1. Cu2 Ge1 Hg1 S2 Se2 (space group Fmm2): HSE06 with spin–orbit coupling intrinsic charge-carrier density (ni, 600 K) 6.9e+15 per cm³, intrinsic charge-carrier density (ni, 900 K) 2.1e+17 per cm³
2. tysonite lanthanum fluoride (space group P-3c1), positive charge carriers (holes): r2SCAN with spin–orbit coupling S at carrier concentration 1e+18 cm⁻³ and T = 900 K 829 μV/K, S at carrier concentration 1e+19 cm⁻³ and T = 900 K 631 μV/K, S at carrier concentration 1e+20 cm⁻³ and T = 900 K 433 μV/K, S at carrier concentration 1e+21 cm⁻³ and T = 900 K 240 μV/K
3. sillenite Bi12TiO20: r²SCAN effective longitudinal optical phonon frequency 45 meV
4. Cs1 Na1 O3 Ti1 (space group Cmcm): r²SCAN (remark: without LO-TO splitting) highest Γ-point phonon frequency 807 cm⁻¹
5. Bi1 Mg1 O3 (space group R3): r²SCAN calculated smallest direct gap 1.80 eV, calculated band-gap energy (incl. SOC) 1.25 eV
6. CuIn2AsTe2 (space group I-4m2), at 600 K: r2SCAN+rVV10 intragranular κ_lat along the a axis (grain size 100 nm) 2.6 W/(m·K), κL ∥ b (within one 100 nm grain) 2.6 W/(m·K), κL ∥ c (within one 100 nm grain) 1.6 W/(m·K)
7. Mn2PtSe6 (space group C2/m), at 300 K: r2SCAN+rVV10 ω at 50% κph accumulation (100 nm grains) 66 cm⁻¹, ω at 90% κph accumulation (100 nm grains) 114 cm⁻¹
8. Al3 In1 Sb4 (space group P-43m): r²SCAN electron-phonon contribution to the band gap temperature coefficient at 300 K (fixed lattice) -0.35 meV/K, explicit (electron-phonon) part of the zero-point shift of Eg -41 meV, fixed-lattice el-ph ΔEg(300 K) including ZPR -120 meV
9. SrGa12O19 (space group P63/mmc): HSE06 electronic part of the relative permittivity (εel) 3.71, optical index n 1.93, birefringence Δn 0.022, below-bandgap Fresnel reflectance 0.100, electronic polarizability volume 37.6 Å³ per formula unit
10. BaLa2PdO5 (space group P4/mbm), holes: r2SCAN with spin–orbit coupling S at carrier concentration 1e+18 cm⁻³ and T = 600 K 818 μV/K, S at carrier concentration 1e+19 cm⁻³ and T = 600 K 620 μV/K, S at carrier concentration 1e+20 cm⁻³ and T = 600 K 422 μV/K, S at carrier concentration 1e+21 cm⁻³ and T = 600 K 227 μV/K
11. Ga1 Te3 Y1 (space group Ama2), electron carriers: HSE06 with spin–orbit coupling maximum S²σ/τ at 300 K for abs(S) ≥ 100 μV/K 2.8 ×10¹⁰ W/(m K² s), maximum S²σ/τ at 600 K for abs(S) ≥ 100 μV/K 17 ×10¹⁰ W/(m K² s)
12. hexagonal YPO4 (space group P6222): r²SCAN (remark: without LO-TO splitting) highest Γ-point phonon frequency 1129 cm⁻¹; vs lab value: YPO4 (I41/amd): highest zone-centre phonon 1056 cm⁻¹ (295 K, micro-Raman)